Computed values

Q: What does LDA give for the (10-10) surface of Y3Cu2In3 in P-62m (19.4 Å film) (remark: doubtful: it includes the strain energy of another functional's geometry)?
A: The surface energy is 1.56 J/m².

Q: What does rVV10 give for a freestanding sheet of triclinic ScSe₂ in P1̄, #2 (N = 2 layers)?
A: The electron effective mass is 1.01 electron masses.

Q: What does HSE06+D3(BJ) give for Mn_Te in h-gallium monotelluride (1 in every 16 substituted) (remark: doubtful: it includes the strain energy of another functional's geometry)?
A: The substitution energy is 2.53 eV.

Task: estimate the PET-OMat-S (machine-learned potential) result for the (100) facet of orthorhombic NbRu₅ in Cmmm, #65 (7.6 Å thin film).
Answer: surface energy 2.77 J/m²

Task: estimate the LDA result for V_Si⁰ (site 11 of 12) in rhombohedral Si₆C in R3m, #160 (in the silicon-rich limit, using a cell of 42 atoms) (remark: doubtful: it includes the strain energy of another functional's geometry).
Answer: formation energy 2.75 eV

Q: What does r²SCAN give for the (110) facet of tetragonal NbWMo₃ in I4mm, #107 (4.5 Å thin film)?
A: The mean distance to the nearest neighbour is 2.545 Å, the distance between the film's outermost nuclei is 2.253 Å and the shortest distance between two atoms is 2.502 Å.

Task: estimate the vdW-DF2 result for the (110) facet of orthorhombic HfZrCoNi in Amm2, #38 (6.3 Å thin film).
Answer: work function 3.73 eV

Task: estimate the r²SCAN result for IrCo2Ni2Al5 in P4mm.
Answer: volume 12.0 Å³ per atom

Q: What does PBEsol give for Arᵢ⁰ in triclinic Y₆RuI₁₀ in P1̄, #2 (supercell size: 34 atoms, reference: pure elements)?
A: The formation energy is 1.01 eV.

Q: What does r²SCAN give for orthorhombic RbTl₃Ta₂S₂Br₁₀ in Pmm2, #25?
A: The volume is 31.4 Å³ per atom.

Task: estimate the r2SCAN-L result for Mg_Ru⁰ in orthorhombic MgRuAs in Pnma, #62 (24 atoms/cell).
Answer: density of states within about 0.4 eV of the Fermi level 0.422 states/eV per atom

Task: estimate the HSE06 result for triclinic Mg₉AlPd₄Cu₂ in P1, #1 (well-separated dopants).
Answer: density of states within about 0.4 eV of the Fermi level 0.292 states/eV per atom

Task: estimate the rVV10 result for a freestanding sheet of O3-nickel(IV) oxide (N = 2 layers).
Answer: ionization energy 8.16 eV

Task: estimate the SG4 result for Te_Si in FeSi-type ruthenium monosilicide (1 in every 16 substituted).
Answer: substitution energy 3.09 eV

Task: estimate the r²SCAN result for the (110) facet of cubic MgZrPdAg in F4̄3m, #216 (4.6 Å thin film).
Answer: work function 4.01 eV

As measured, GaN (P63mc) has a shear modulus of 123 GPa (isotropic average of measured elastic constants), a Young's modulus of 294 GPa, a C11 of 390 GPa (298 K), a C12 of 145 GPa (298 K), a C13 of 106 GPa (single crystal, 300 K) and a C33 of 398 GPa (wurtzite).
Task: estimate the PET-MAD-S 1.6 (machine-learned potential) result for wurtzite GaN in P63mc.
Answer: shear modulus (Hill average) 109.3 GPa, Young's modulus (Hill average) 274.9 GPa, elastic constant C11 347.4 GPa, elastic constant C12 126.2 GPa, elastic constant C13 92.08 GPa and elastic constant C33 381.6 GPa